Computed values

DFT-PBEsol gives VAg$_{4}$O$_{4}$ [I$\bar{4}$, tetragonal] an a-axis length of 7.799 Å, a cell parameter along the c axis of 4.242 Å, a volumetric mass density of 7.033 g/cm3, an average nearest-neighbor distance of 1.954 Å, a minimum first-shell distance around Ag of 2.235 Å and a d$_{max}$ from Ag to its first coordination shell of 2.388 Å.
Measurements on Co3GdB2 (P6/mmm) find a saturation moment per atom of 1.07 μB. DFT-PBEsol predicts that Co$_{3}$GdB$_{2}$ [P6/mmm, hexagonal] has a net magnetic moment μ of 1.16 μ_B/atom.
PET-OMat-S (machine-learned potential) gives TaNbTi$_{2}$Si$_{8}$ [Pmm2, orthorhombic] a softest optical mode frequency at q = 0 (negative if unstable) of 65.40 cm-1.
When unstrained SnO2 (P42/mnm) is measured, the volume is 11.92 Å³/atom (diffraction). PET-OMat-S (machine-learned potential) gives rutile SnO$_{2}$ (+3% (001) biaxial strain) an average volume per atom of 13.2 Å³/atom.
DFT-r2SCAN gives Al$_{3}$CuTi$_{2}$ [Cm, monoclinic] (+1.5% (010) biaxial strain) a d$_{max}$ from Ti to its first coordination shell of 3.012 Å and an out-of-plane strain normal to (010) of -1.573 %.
DFT-PBEsol predicts that NbLi$_{4}$O$_{4}$ [I4/m, tetragonal] (at p = 8 GPa) has an average volume per atom of 9.7 Å³/atom.
DFT-PBE predicts that W$_{2}$MoS$_{9}$ [Cmmm, orthorhombic] has a DOS near E$_{F}$ (about ±0.4 eV) of 0.642 states/eV per atom.
DFT-PBE predicts that Al$_{9}$Co$_{2}$Eu [P6/mmm, hexagonal] has a DOS near E$_{F}$ (about ±0.4 eV) of 0.491 states/eV per atom, a DOS spin polarization near E$_{F}$ of 55.77 % and a largest local magnetic moment (spin contribution) of 6.593 μ_B.
SevenNet-0 (machine-learned potential) predicts that Mg$_{2}$SrCO [P3m1, trigonal] (-0.8% (10$\bar{1}$0) biaxial strain) has an average volume per atom of 15.7 Å³/atom.
Experiment gives MnS2 (Pa-3) a band gap of 2.0 eV (approximate value quoted from Zhou et al.). r2SCAN+rVV10 gives MnS$_{2}$ [Fd$\bar{3}$m, cubic] (AFM stacking of FM (001) layers) a theoretical VBM–CBM gap of 0.00 eV.
PET-OMat-S (machine-learned potential) gives rock-salt NaBr (+4.5% (001) biaxial strain, out-of-plane dimension fixed) a softest optical mode frequency at q = 0 (negative if unstable) of 73.23 cm-1.
DFT-r2SCAN predicts that GaBBi$_{2}$ [P3m1, trigonal] (remark: doubtful: it includes the strain energy of another functional's geometry) has a formation energy from the elements of 0.52 eV per atom.
GFN1-xTB (tight binding) gives Mo$_{2}$W$_{2}$S$_{7}$Se [P3m1, trigonal] a direction-averaged hole mass m$_{h}$ (harmonic mean) of 0.796 mₑ, a G$_{H}$ of 30.25 GPa, a Young's modulus (Voigt–Reuss–Hill average) of 77.25 GPa, a second-order elastic constant C$_{11}$ of 175.6 GPa and a second-order elastic constant C$_{12}$ of 37.82 GPa.
DFT-PBE gives WC-type MoN [P-6m2] a DOS near E$_{F}$ (about ±0.2 eV) of 0.534 states/eV per atom and an avg. Fermi velocity v$_{F}$ of 6.374 10⁵ m/s.
DFT-r2SCAN gives Ti$_{3}$VSi$_{2}$Ge$_{2}$ [Pm, monoclinic] (+1.2% (010) biaxial strain) a DOS near E$_{F}$ (about ±0.2 eV) of 0.499 states/eV per atom, a strain energy E$_{s}$ of 3.255 meV per atom and a mean in-plane stress (negative in compression) of 2.963 GPa.
AM05 gives W$_{2}$GeSi$_{3}$ [Cm, monoclinic] (-1.2% (001) biaxial strain) a theoretical VBM–CBM gap of 0.00 eV.